First-principles data

Within r2SCAN+D4, Si2H6BrCl in P-1 is found to have a crystallographic density Dx of 1.74 g cm⁻³.
Within r2SCAN+rVV10, Si9O16(OH)4 in C2 is found to have a net magnetization of 0.00 μ_B/atom.
Within PBE with spin-orbit coupling in second variation, the Y-Co-Ni compound YCo4Ni in P6/mmm is found to have a MAE per unit volume K (PBE) of 2.86 MJ/m³, a MAE per magnetic atom (PBE) of 0.293 meV and a PBE orbital magnetic moment of the most magnetic atom of 0.115 μ_B.
Within r2SCAN+rVV10, K2ScTe2F in P63/mmc is found to have a net magnetization of 0.00 μ_B/atom.
Within r2SCAN meta-GGA, SrMg2MnH8 in P-3m1 is found to have a computed VBM–CBM gap of 0.73 eV.
Rb2HgVCl6 (rubidium mercury vanadium chloride) in P-3m1 was studied in r2SCAN+U, where its net magnetization equals 0.00 μ_B/atom.
LiHgOCl in Pmma was studied in DFT (PBE), where its crystallographic density Dx equals 5.66 g cm⁻³, its energy above the lowest-energy combination of other phases equals -7 meV/atom and its cohesive energy equals 2.69 eV/atom.
Pd5Bi in Cmme was studied in r2SCAN meta-GGA, where its bulk modulus equals 153 GPa.
Within r2SCAN meta-GGA, the Na-Pd-Sn compound Na4Pd9Sn3 in Pm-3m is found to have a net magnetization of 0.00 μ_B/atom.
KAgAuP3 in Cc was studied in r2SCAN+rVV10, where its formation energy per atom equals -0.26 eV/atom.
Within HSE06 hybrid DFT, Cs3TlBr4 (cesium thallium bromide) in I41/amd is found to have a computed VBM–CBM gap of 4.81 eV.
Within r2SCAN+rVV10, LiNbVF6 (lithium niobium vanadium fluoride) in P42nm is found to have a formation energy per atom of -3.07 eV/atom.
Within r2SCAN meta-GGA, the Zr-Tc-Fe compound Zr2TcFe3 in P63/mmc is found to have a crystallographic density Dx of 8.06 g cm⁻³, an energy above the lowest-energy combination of other phases of 23 meV/atom, a cohesive energy of 5.49 eV/atom and a total DOS at the Fermi energy of 0.36 per eV per atom.
Sr2B6O11 in P1 was studied in DFT (PBE), where its net magnetization equals 0.00 μ_B/atom.
Within r2SCAN meta-GGA, CsLaCu2S4 (cesium lanthanum copper sulfide) in Pc is found to have an atomic volume of 23.2 Å3/atom.
Mn5Co8Ge3 (manganese cobalt germanide) in Pm-3m (transition: Curie) was studied in r2SCAN linear response, where its TC^MFA (linear response) equals 1204 K, its linear-response Curie–Weiss temperature ΘCW equals 1009 K, its linear-response magnon bandwidth W equals 634 meV and its magnon stiffness (linear response) equals 521 meV Å².
the Mg-Cu-Al compound MgCuAl in Cmcm was studied in r2SCAN meta-GGA, where its bulk modulus equals 91 GPa.
Within r2SCAN meta-GGA, the Hf-Ir-Pd compound HfIr2Pd in P4/mmm is found to have a net magnetization of 0.00 μ_B/atom.
Within r2SCAN meta-GGA, Cs2LiInF6 (cesium lithium indium fluoride) in R-3m is found to have a formation energy per atom of -3.00 eV/atom.
Within r2SCAN+rVV10, RbBiAl2O6 (rubidium bismuth aluminum oxide) in P312 is found to have a bulk modulus of 67 GPa.
Within r2SCAN meta-GGA, BeHfN2 in P63mc is found to have a net magnetization of 0.00 μ_B/atom.
Within r2SCAN meta-GGA, NaNi12B6 in R-3m is found to have a formation energy per atom of -0.26 eV/atom.
When CaMnGe (P4/nmm) is measured, the ordered moment is 3.34 μB (powder, for Mn, neutron diffraction). CaMnGe in P-62m was studied in r2SCAN meta-GGA (remark: the magnetic order is undecided), where its largest atomic magnetic moment equals 4.19 μ_B and its absolute value of the spin polarization at EF equals 7 %.
Na2TlIn3 in R-3m was studied in r2SCAN meta-GGA, where its atomic volume equals 28.1 Å3/atom.